rVV10 run on trigonal PbSi2CGe2 (space group P3m1), (0001) in-plane biaxial strain of -1.6% finished: volume = 19.2 Å³ per atom
PW91 run on Ta4NbC5 (space group R-3m) (remark: doubtful: it includes the strain energy of another functional's geometry) finished: formation energy = -0.63 eV per atom
PET-MAD-S 1.6 (machine-learned potential) run on tetragonal ordered AlAs0.5Sb0.5 (space group P-4m2), +1% strain applied along the [110] axis (remark: without LO-TO splitting) finished: highest zone-center phonon frequency = 356 cm⁻¹
AM05 run on B2 W0.5Mo0.5 (space group Pm-3m), initialized in the P4/mmm phase finished: density of states within about 0.2 eV of the Fermi level = 0.526 states/eV per atom, shear modulus (Hill average) = 147.4 GPa, Young's modulus (Hill average) = 381.1 GPa, elastic constant C11 = 534.6 GPa, elastic constant C12 = 193.0 GPa, elastic constant C44 = 133.5 GPa
PBE+D3(BJ) run on monoclinic ordered MoTe0.75S1.25 (space group Cm), (100) in-plane biaxial strain of -1.5% finished: energy relative to the unstrained cell = 6.573 meV/atom, mean in-plane stress, positive in tension = -3.448 GPa
MACE-MPA-0 (machine-learned potential) run on cubic niobium(II) oxide (space group Pm-3m), (001) in-plane biaxial strain of +1% finished: energy relative to the unstrained cell = 3.865 meV/atom, mean in-plane stress, positive in tension = 4.739 GPa
LDA run on 4H-germanium, [1-100], [0001] shear strain component = +2.25% finished: energy relative to the unstrained cell = 1.617 meV/atom, shear stress = 1.050 GPa
PET-OMat-S (machine-learned potential) run on tetragonal In2SbBi (space group P4mm) (remark: doubtful: it includes the strain energy of another functional's geometry) finished: formation energy = 0.04 eV per atom
rSCAN run on trigonal ordered Ge0.875Si0.125C (space group P3m1) finished: calculated band gap = 0.00 eV
GGA-PBE run on rhombohedral lead zirconate titanate 50/50 (space group R3m) finished: calculated smallest direct gap = 2.803 eV
GGA-PBEsol run on ScInN2 (space group P4/mmm) finished: volume = 11.9 Å³ per atom
GGA-PBEsol run on monoclinic Pd4LaCaGe4 (space group C2/m) finished: volume = 18.8 Å³ per atom
Stillinger-Weber (force field) run on WSe2, sheet, -0.5% biaxial strain in its plane (remark: without LO-TO splitting) finished: highest zone-center phonon frequency = 363 cm⁻¹
revPBE+SOC run on trigonal ordered W0.5Mo0.5Al5 (space group P312) finished: calculated band gap = 0.00 eV
rSCAN run on tetragonal nickel (space group I4/mmm) finished: calculated band gap = 0.00 eV [experiment: Ni (Fm-3m): band gap 0 eV (a metal, no gap)]
GGA-PBEsol run on tetragonal Sc2LuLaO6 (space group P4/mmm) finished: mean electron effective mass = 0.59 electron masses
GGA-PBEsol run on rhombohedral thallium bismuth disulfide (space group R-3m) finished: lattice constant a = 4.085 Å, lattice constant c = 21.70 Å, density = 7.583 g/cm³, mean distance to the nearest neighbour = 2.904 Å [experiment: a = 4.15 Å (rhombohedral, hexagonal axes)]
r²SCAN run on Nb3TaO8 (space group C222), +2% biaxial strain in the (100) plane finished: energy relative to the unstrained cell = 6.915 meV/atom, mean in-plane stress, positive in tension = 4.771 GPa
PET-MAD-S 1.6 (machine-learned potential) run on trigonal Al2LaGe2 (space group P-3m1), (0001) in-plane biaxial strain of -0.75% finished: energy relative to the unstrained cell = 0.860 meV/atom, mean in-plane stress, positive in tension = -0.846 GPa
r²SCAN run on rhombohedral barium manganese trioxide (space group R3m), (0001) in-plane biaxial strain of +4.5% (remark: doubtful) finished: hole mass (harmonic mean over directions) = 2.483 m_e, energy relative to the unstrained cell = 39.13 meV/atom
CHGNet 0.3.0 (machine-learned potential) run on MoSSe, nanosheet, biaxially strained in plane by +0.5% finished: lowest optical phonon at the zone centre (negative if imaginary) = 151.6 cm⁻¹
LDA run on MgGeN2 (space group P3m1), +6.75% shear strain between [1-100] and [0001] finished: calculated band gap = 0.18 eV [experiment: MgGeN2 (Pna21): band gap 4.28 eV (film, optical transmittance)]
GGA-PBE run on wurtzite aluminum monophosphide (space group P6_3mc) finished: elastic Debye temperature = 535.2 K [experiment: AlP (F-43m): Debye temperature 687 K (300 K)]
optB88-vdW run on wurtzite ZnS (space group P63mc), started as wurtzite (remark: doubtful: it includes the strain energy of another functional's geometry) finished: formation energy = -0.97 eV per atom [experiment: ZnS (phase not stated): formation enthalpy -202.9 kJ/mol (298 K)]